First-principles data

Formula; Symmetry; Case; lab value; Method; Result
FeO6OsPb2; P-1; -; -; r2SCAN+U; "volumetric mass density 10.09 g/cm³; energy relative to competing phases 46 meV per atom"
Nd4Ni4O11; P-1; -; -; r2SCAN+U; volume 11.7 Å³ per atom
AsCs2H6Ru; P-3m1; -; -; r²SCAN; Bader charge on H -0.16 e
H8Na2Pd3; Cmmm; -; -; r²SCAN; Bader charge on H -0.23 e
O3Te; R-3c; -; -; r²SCAN; "wavenumber of the most intense Raman band in the region above 50 cm⁻¹ 334 cm^-1; dS/dΩ of the strongest Raman line with ω > 50 cm⁻¹ 1212.9 10⁻⁹ per cm and steradian; combined scattering efficiency of all Raman peaks above 50 cm⁻¹ (longitudinal optical phonons omitted) 1259.4 10⁻⁹ per cm and steradian; integrated intensity of the strongest Raman peak relative to the total above 50 cm⁻¹ (LO modes excluded) 96 %; maximum phonon frequency ω_max at the Gamma point (no NAC) 847 cm^-1"
Lu2O3; Pnma; no spin; Lu2O3 (I213): volume = 14.02 Å³/atom (diffraction); HSE; volume 13.2 Å³ per atom
B3Ca4O10Y; Cm; -; -; HSE; theoretical band-gap energy 6.25 eV
ClLiO4; Pnma; -; -; G₀W₀@r2SCAN; theoretical minimum direct gap minus fundamental gap from G0W0, excluding exciton binding 0.05 eV